InGa3Se2S2 (P3m1), -0.75% biaxial strain in the (0001) plane by PBE+D4 => volume 23.7 Å³ per atom
Sc2GaAlO6 (scandium gallium aluminum oxide) (R3), +1.5% biaxial strain in the (0001) plane by PBEsol => volume 10.5 Å³ per atom
Ti3Ag intermetallic (Pm-3m), -1% biaxial strain in the (001) plane by EAM (force field) => energy relative to the unstrained cell 0.717 meV/atom, mean in-plane stress, positive in tension -0.824 GPa
La3Sc3Hg2C2 (lanthanum scandium mercury carbide) (P-4m2) by PBEsol => density 7.341 g/cm³, mean distance to the nearest neighbour 2.528 Å, lattice constant a 4.750 Å, lattice constant c 9.794 Å, mean distance from the Hg site to its 12 nearest neighbours 3.397 Å
WC-type MoP, +1.6% uniaxial strain along [0001] by PBEsol => lattice constant a 3.193 Å, lattice constant c 3.223 Å, density 7.408 g/cm³, mean distance to the nearest neighbour 2.448 Å, shortest distance from P to its first shell of neighbours 2.448 Å, longest distance from P to its first shell of neighbours 2.448 Å [expt.: unstrained MoP (P-6m2): density = 7.34 g/cm³; unstrained MoP (hP2, P-6m2): a = 3.23 Å]
hexagonal MnFeP (P-62m) by PET-OMat-S (machine-learned potential) => bulk modulus 181 GPa
WTiO4 (tungsten titanium oxide) (Cmmm), +4.5% uniaxial strain along [100] by PBE => lattice constant a 6.986 Å, lattice constant b 6.945 Å, lattice constant c 2.822 Å, density 7.173 g/cm³, mean distance to the nearest neighbour 2.021 Å, shortest distance from W to its first shell of neighbours 2.023 Å
bcc Mo by PW91 => density of states within about 0.2 eV of the Fermi level 0.638 states/eV per atom, mean Fermi velocity 7.826 10⁵ m/s, shear modulus (Hill average) 115.7 GPa, Young's modulus (Hill average) 302.3 GPa, elastic constant C11 459.1 GPa, elastic constant C12 160.1 GPa [expt.: shear modulus = 122.9 GPa, Young's modulus = 325 GPa (293 K), C11 = 450 GPa (bcc), C12 = 176 GPa (bcc, single crystal, 298 K)]
AlB3N4 (Pmm2), at 3 GPa by PBEsol+D3(BJ) => calculated band gap 1.94 eV
ScBiSe2Te, sheet by AM05 (remark: doubtful) => ionization potential 4.88 eV
NaTl-type LiCd by AM05 => volume 18.1 Å³ per atom
Sr3MgNb2O9 (strontium magnesium niobium oxide) (P-3m1), +1% uniaxial strain along [11-20], other dimensions held by RPBE => hole mass (harmonic mean over directions) 1.313 m_e
Sr2MnTeO6 (I4/m) by r²SCAN (remark: not the ground state; doubtful) => hole mass (harmonic mean over directions) 0.940 m_e
CoNiB2 (cobalt nickel boride) (Amm2) by RPBE (remark: doubtful: it includes the strain energy of another functional's geometry) => formation energy -0.27 eV per atom
alpha-NaAlO2 (R-3m), -2.4% biaxial strain in the (0001) plane by PBE+D3 => volume 9.1 Å³ per atom
ScIn2N3 (scandium indium nitride) (Cmc2_1), -0.5% uniaxial strain along [001] by MACE-MPA-0 (machine-learned potential) => energy relative to the unstrained cell 0.148 meV/atom, uniaxial stress, positive in tension -0.604 GPa
ordered Cd0.5Zn0.5O (R3m), +2% biaxial strain in the (0001) plane, other dimensions held by PET-OMat-S (machine-learned potential) => energy relative to the unstrained cell 7.555 meV/atom, mean in-plane stress, positive in tension 3.989 GPa
GaAlNAs (P3m1) by SevenNet-l3i5 (machine-learned potential) => volume 16.9 Å³ per atom
SnSi5C3Ge3 (P3m1), +1% uniaxial strain along [0001], other dimensions held by PBE => density of states within about 0.4 eV of the Fermi level 0.136 states/eV per atom, energy relative to the unstrained cell 1.307 meV/atom, uniaxial stress, positive in tension 2.535 GPa
TaNO (C2/m), +1.6% uniaxial strain along [001] by MACE-MPA-0 (machine-learned potential) => volume 13.9 Å³ per atom [expt.: unstrained TaNO (C2/m): volume = 13.51 Å³/atom (diffraction)]
CdHgZnS3 (cadmium mercury zinc sulfide) (P3m1), -3.6% biaxial strain in the (0001) plane by GW (G0W0 from PBE) => calculated band gap 0.93 eV
In2Ga2N3As (Pm) by PBE => lattice constant a 5.861 Å, lattice constant b 3.583 Å, lattice constant c 6.286 Å, density 6.114 g/cm³, mean distance to the nearest neighbour 2.079 Å, β of the conventional cell 90.51 °
W2Mo2SeTe7 (P3m1), +2% biaxial strain in the (0001) plane by rev-vdW-DF2 => mean in-plane stress, positive in tension 2.961 GPa
TaNbMo2P4 (Amm2), +1.5% biaxial strain in the (001) plane by r²SCAN => calculated band gap 0.00 eV
antiperovskite Sc3AlC (Pm-3m) by PET-MAD-S 1.6 (machine-learned potential) => formation energy -0.72 eV per atom
Ba2PbO4 (Pbam) by PBEsol => volume 17.5 Å³ per atom [expt.: Ba2PbO4 (I4/mmm): volume = 17.53 Å³/atom (diffraction)]
PbHfO2S (Pmm2) by HSE06@PBE => calculated band gap 1.99 eV
CdZnSSe (P3m1), +2% biaxial strain in the (0001) plane by CHGNet 0.3.0 (machine-learned potential) => volume 25.4 Å³ per atom
In3Sb2As (I-4m2) by r2SCAN+D4 => volume 32.6 Å³ per atom
ScTaNb2Mn2 intermetallic (Imm2), at 10 GPa by revPBE => calculated band gap 0.00 eV
MoCo2Al intermetallic (P4/mmm) by EAM (force field) (remark: doubtful: it relaxed to a cell whose proportions differ from the given one's by over 8%) => shear modulus (Hill average) 37.34 GPa, Young's modulus (Hill average) 100.5 GPa, elastic constant C11 148.1 GPa, elastic constant C12 93.32 GPa, elastic constant C13 101.2 GPa, elastic constant C33 107.7 GPa
rocksalt ZrC (Fm-3m) by PBEsol => volume 12.7 Å³ per atom [expt.: volume = 12.98 Å³/atom (298 K, diffraction)]